First-principles data

## GePdPt (I4̄m2)
r2SCAN meta-GGA results
lattice constant a: 3.997 Å
lattice constant c: 6.194 Å

## YSc2In3Te6 (C2/m), Cd substituting for In (site 2 of 2), 1 in 9
DFT-LDA results
calculated gap between filled and empty levels: 0.000 eV

## TaSe2 (P-6m2), sheet, 3 layers
DFT-LDA results
density of states within about 0.2 eV of the Fermi level: 0.827 states/eV per atom

## AlGeSc (P4/nmm)
DFT (PBEsol) results
lowest optical phonon at the zone centre (negative if imaginary): 87.07 cm⁻¹

## NbS₂ (P6̄m2), 2D form, 2-layer stack
r2SCAN+D3(BJ) results
work function: 6.26 eV

## Al₁₁Sr₃ (C2/m), Tl on the Al site (12-fold site), 1 of 22 replaced
SOGGA results
density of states within about 0.4 eV of the Fermi level: 0.384 states/eV per atom

## FeGa₂PtRh₄ (P4/mmm)
PBEsol+DMFT results
largest lasting moment of a d shell in the paramagnet: 2.758 μB
largest instantaneous moment of a d shell: 2.946 μB

## BaCaTe₃Zn (Cmcm)
HSE06 hybrid DFT results
calculated widest gap near the Fermi level: 2.111 eV
calculated gap between filled and empty levels: 2.111 eV

## C₄Ge₁₁PSi₁₂Sn₄ (Cm)
AM05 results
density of states within about 0.4 eV of the Fermi level: 0.114 states/eV per atom

## L12 AlNi₃
WC results
density of states within about 0.4 eV of the Fermi level: 0.940 states/eV per atom
spin polarisation near the Fermi level: -25.00 %
largest spin moment on one atom: 0.263 μB
experiment: ordered moment = 0.075 μB (cubic Cu3Au type (L1_2), for Ni, magnetisation)

## AsO₈PZn₃ (P1)
r2SCAN meta-GGA results
electron effective mass: 0.39 m_e

## Y7Ga3N2 (P2/m), Al substituting for Ga (16-fold site), 1 in 6
HSE06 hybrid DFT results
substitution energy: 0.33 eV

## O₆Pb₂SnTi (I4mm)
TPSS results
volume: 13.1 Å³/atom

## TiTaFeCo (F-43m), neutral Ta vacancy, 32-atom cell
DFT (PBEsol) results
density of states within about 0.4 eV of the Fermi level: 0.871 states/eV per atom
spin polarisation near the Fermi level: 25.47 %
largest spin moment on one atom: 0.998 μB

## SrY4In5 (P4/mmm)
DFT (PBEsol) results
bulk modulus: 54 GPa

## Ti6N2O (P-31m), (10-10) surface, 8.9 Å film
HISS results
remark: doubtful: it includes the strain energy of another functional's geometry
surface energy: 2.98 J/m2

## Au₅Pd₇ (C2/m)
r2SCAN+rVV10+SOC results
density of states within about 0.4 eV of the Fermi level: 1.130 states/eV per atom

## YZnGa2 (P4/mmm), neutral Zn-on-Y antisite, 32-atom cell
r2SCAN+SOC results
density of states within about 0.4 eV of the Fermi level: 0.368 states/eV per atom

## I₄Po (P1̄), S on the I site (2-fold site), 1 of 24 replaced
HSE06+D3(BJ) results
calculated gap between filled and empty levels: 1.345 eV
net spin moment of the cell: 1 μB
largest spin moment on one atom: 0.428 μB

## Ge₄Ni₇Y₃ (C2/m), neutral Y vacancy (site 2 of 2), 28-atom supercell
HISS results
density of states within about 0.4 eV of the Fermi level: 0.422 states/eV per atom

## Mg₂O₄Si (P3̄m1), Mn on the Si site, 1 of 6 replaced
PBEsol+U results
remark: doubtful
calculated widest gap near the Fermi level: 1.812 eV
experiment: undoped Mg2O4Si (forsterite, Pnma): band gap = 8.7 eV (300 K, normal-incidence specular reflectance)

## Y2Ni2Ga (Immm), (010) surface, 7.9 Å film
r2SCAN+rVV10 results
calculated band gap: 0.00 eV

## NiTa₂V₃ (R3̄m)
DFT-LDA results
density of states within about 0.4 eV of the Fermi level: 1.136 states/eV per atom

## MgPd₂Y (P4/mmm), Ag on the Mg site, 1 of 8 replaced
HSE06 hybrid DFT results
remark: doubtful: it includes the strain energy of another functional's geometry
substitution energy: 0.77 eV

## wurtzite BP, Pd on the B site, 1 of 36 replaced
r2SCAN meta-GGA results
lattice constant a: 3.200 Å
lattice constant c: 5.349 Å
mean distance from the doped site to its 4 nearest neighbours: 2.216 Å
change in volume per atom: 1.583 %

## Al₄NP₃ (Amm2)
HSE06 hybrid DFT results
calculated widest gap near the Fermi level: 0.415 eV
calculated gap between filled and empty levels: 0.415 eV

## zircon-type O₄ScV, C on the O site, 1 of 24 replaced
HSE06 hybrid DFT results
remark: doubtful: it includes the strain energy of another functional's geometry
substitution energy: 8.26 eV

## SrAgCu2Sb2 (P-3m1), In substituting for Sb, 1 in 8
r2SCAN meta-GGA results
density of states within about 0.4 eV of the Fermi level: 0.339 states/eV per atom

## GeIrLaN(1 0 0) slab (P4/nmm), 12.1 Å thick film
r2SCAN meta-GGA results
mean distance to the nearest neighbour: 2.145 Å
distance between the film's outermost nuclei: 10.69 Å
shortest distance between two atoms: 1.899 Å

## Pt₂RhSc₄Zn(101̄0) slab (R3̄m), 4.0 Å thick film
r2SCAN meta-GGA results
density of states within about 0.2 eV of the Fermi level: 0.625 states/eV per atom

## MnSnTe₄Tl₂(1 0 0) slab (I4̄2m), 12.6 Å thick film
optB88-vdW results
remark: not the ground state
ionization potential: 5.27 eV

## La₂NaO₆Ru (P2₁/c), Ca on the Na site, 1 of 4 replaced
r2SCAN+D3(BJ)-ATM results
remark: not the ground state
substitution energy: -2.55 eV